| Compound | Space group | Case | Theory | Result | experiment |
|---|---|---|---|---|---|
| SrHOI | P6_3mc | P = 1.5 GPa | GLLB-SC | calculated smallest direct gap 6.460 eV | - |
| KRhTe2 | R-3m | - | TM | calculated smallest direct gap 0.798 eV | - |
| MgCdSSe | P3m1 | P = 6 GPa | GW (G₀W₀@PBE) | calculated smallest direct gap 3.209 eV | - |
| Cu2CaGeS2Te2 | Fmm2 | - | HSE06 | calculated smallest direct gap 2.010 eV; hole mass (harmonic mean over directions) 0.494 m_e | - |
| BrF3 | Cmc21 | - | DD-r²SCANH | calculated smallest direct gap 5.784 eV | - |
| LiSbSe2 | R-3m | - | HSE06 | calculated smallest direct gap 1.121 eV | - |
| CuIn5S4Se4 | P-42m | - | DD-r²SCANH | calculated smallest direct gap 1.367 eV | - |
| KRbLaYTe4 | P2/m | (001)-plane biaxial strain: -0.8% | HSE06 | calculated smallest direct gap 2.073 eV; energy relative to the unstrained cell 0.868 meV/atom; mean in-plane stress, positive in tension -0.455 GPa | - |
| hafnium germanate | I-4m2 | - | LDA (VWN) | calculated smallest direct gap 3.363 eV | - |
| 3C-aluminum nitride | - | +1.2% [001]/[110] shear strain | M08-SO | calculated smallest direct gap 8.453 eV | AlN (F-43m): smallest direct gap = 5.93 eV (film, spectroscopic ellipsometry) |
| TlPS2Se2 | P1 | - | B1WC | calculated smallest direct gap 2.182 eV | - |
| magnesium boron nitride | P4/mmm | -1% uniaxial strain parallel to [001] | r²SCANh | calculated smallest direct gap 1.391 eV; energy relative to the unstrained cell 1.013 meV/atom; uniaxial stress, positive in tension -2.902 GPa | - |
| PbF4 | I41/amd | - | HSE06 | calculated smallest direct gap 3.528 eV | - |
| Sr2YAgSe4 | P2/m | P = 8 GPa | evGW0@r²SCAN | calculated smallest direct gap 2.295 eV | - |
| ScAl3N4 | Pm | (100)-plane biaxial strain: +3% | DD-RSH-CAM | calculated smallest direct gap 4.815 eV | - |
| rhombohedral BiAlO3 | R3c | +0.8% biaxial strain in the (11-20) plane | r²SCAN | calculated smallest direct gap 3.523 eV | - |